Simulation summary

At the HSE06 level, K2CeAcO4 in P2/m shows a calculated least direct gap of 2.78 eV. According to HSE06, BiMg2CrO6 in Cmcm has a calculated least direct gap of 1.90 eV and a calculated band gap with spin-orbit coupling of 1.87 eV. At the r2SCAN+U+rVV10 level, trigonal KNaWBr<sub>6</sub> in P-31c shows a calculated least direct gap of 1.50 eV and a calculated band gap with spin-orbit coupling of 1.30 eV. Measurements on ZnGeAs2 (I-42d) find a band gap of 1.15 eV. Measurements on ZnGeAs2 (chalcopyrite, I-42d) find a band gap of 1.15 eV (at Γ). According to HSE06, tetragonal ZnGeAs<sub>2</sub> in P-4m2 has a calculated least direct gap of 0.24 eV, a calculated band gap with spin-orbit coupling of 0.09 eV and a calculated least direct gap with spin-orbit coupling of 0.14 eV. According to HSE06, Ag3VS4 in C2/c has a calculated least direct gap of 1.60 eV and a calculated band gap with spin-orbit coupling of 1.22 eV. At the HSE06 level, monoclinic Ba<sub>2</sub>SrTeO<sub>6</sub> in C2/m shows a calculated least direct gap of 5.35 eV, a calculated band gap with spin-orbit coupling of 5.28 eV and a calculated least direct gap with spin-orbit coupling of 5.36 eV. According to r2SCAN+U, tetragonal KBa<sub>2</sub>CoO<sub>4</sub> in I4/mmm has a calculated least direct gap of 2.20 eV. At the HSE06 level, triclinic ZnGaAlTe<sub>3</sub>Se in P1 shows a calculated least direct gap of 2.45 eV, a calculated band gap with spin-orbit coupling of 1.90 eV and a calculated least direct gap with spin-orbit coupling of 2.20 eV. According to HSE06, CsBa2Cr2H11 in I4/mmm has a calculated least direct gap of 4.77 eV. At the HSE06 level, trigonal RaCd<sub>2</sub>P<sub>2</sub> in P-3m1 shows a calculated least direct gap of 1.24 eV, a calculated band gap with spin-orbit coupling of 1.20 eV and a calculated least direct gap with spin-orbit coupling of 1.20 eV. According to HSE06, Tl4Ce3S8 in R-3m has a calculated least direct gap of 0.97 eV, a calculated band gap with spin-orbit coupling of 0.77 eV and a calculated least direct gap with spin-orbit coupling of 0.87 eV. According to r2SCAN+U, monoclinic Li<sub>3</sub>Ni<sub>3</sub>O<sub>3</sub>F<sub>5</sub> in Cm has a calculated least direct gap of 1.16 eV. According to r²SCAN, BaSi2O2N2 in Cmc21 has a calculated least direct gap of 3.56 eV. According to r²SCAN, monoclinic Rb<sub>2</sub>Cr<sub>2</sub>O<sub>7</sub> in C2/c has a calculated least direct gap of 3.11 eV. At the r2SCAN+rVV10 level, C20H18OS in P21 shows a calculated least direct gap of 2.86 eV. At the HSE06 level, Tl2FeTiO6 in R3 shows a calculated least direct gap of 0.93 eV. According to r2SCAN+U, KMnPO4·H2O in Pmn21 has a calculated least direct gap of 4.12 eV. At the HSE06 level, monoclinic Rb<sub>2</sub>LaYSe<sub>4</sub> in P2/m shows a calculated least direct gap of 2.85 eV, a calculated band gap with spin-orbit coupling of 2.69 eV and a calculated least direct gap with spin-orbit coupling of 2.71 eV. At the HSE06 level, rhombohedral Ho<sub>3</sub>ScO<sub>6</sub> in R-3 (remark: 4f levels left out) shows a calculated least direct gap of 6.09 eV. At the HSE06 level, triclinic C<sub>7</sub>H<sub>9</sub>N<sub>3</sub>O<sub>2</sub> in P-1 shows a calculated least direct gap of 3.63 eV and a calculated band gap with spin-orbit coupling of 3.63 eV. At the HSE06 level, monoclinic Ra<sub>2</sub>NpCmO<sub>6</sub> in C2/m shows a calculated least direct gap of 3.15 eV. According to r2SCAN+rVV10, monoclinic C<sub>4</sub>H<sub>18</sub>Ca<sub>2</sub>Cl<sub>4</sub>O<sub>8</sub> in P2<sub>1</sub>/c has a calculated least direct gap of 5.66 eV. At the HSE06 level, trigonal RbMgAlCl<sub>6</sub> in P-31c shows a calculated least direct gap of 6.59 eV and a calculated band gap with spin-orbit coupling of 6.52 eV. According to HSE06, tetragonal Ba<sub>5</sub>Dy<sub>8</sub>Zn<sub>4</sub>O<sub>21</sub> in I4/m (remark: 4f levels left out) has a calculated least direct gap of 4.93 eV. At the HSE06 level, C26H32CaN2O14P2 in P-1 shows a calculated least direct gap of 3.58 eV and a calculated band gap with spin-orbit coupling of 3.58 eV. At the HSE06 level, monoclinic RbTlAgBr<sub>6</sub> in C2 shows a calculated least direct gap of 1.30 eV and a calculated band gap with spin-orbit coupling of 1.13 eV. According to HSE06, orthorhombic Ca<sub>9</sub>B<sub>2</sub>C<sub>4</sub>Cl<sub>8</sub> in Cmcm has a calculated least direct gap of 2.20 eV and a calculated band gap with spin-orbit coupling of 2.15 eV. According to HSE06, rhombohedral Li<sub>7</sub>NpO<sub>6</sub> in R3 has a calculated least direct gap of 3.31 eV. According to HSE06, monoclinic Co(C<sub>10</sub>H<sub>8</sub>N<sub>2</sub>)(C<sub>2</sub>O<sub>4</sub>) in C2 has a calculated least direct gap of 3.14 eV. At the HSE06 level, monoclinic ScUSe<sub>4</sub> in P2/m shows a calculated least direct gap of 1.77 eV. At the HSE06 level, orthorhombic Ba<sub>2</sub>La<sub>3</sub>Cu<sub>2</sub>CmO<sub>10</sub> in Amm2 shows a calculated least direct gap of 3.92 eV and a calculated band gap with spin-orbit coupling of 3.44 eV. At the HSE06 level, Y2Te4O11 in C2/c shows a calculated least direct gap of 4.73 eV, a calculated band gap with spin-orbit coupling of 4.62 eV and a calculated least direct gap with spin-orbit coupling of 4.71 eV.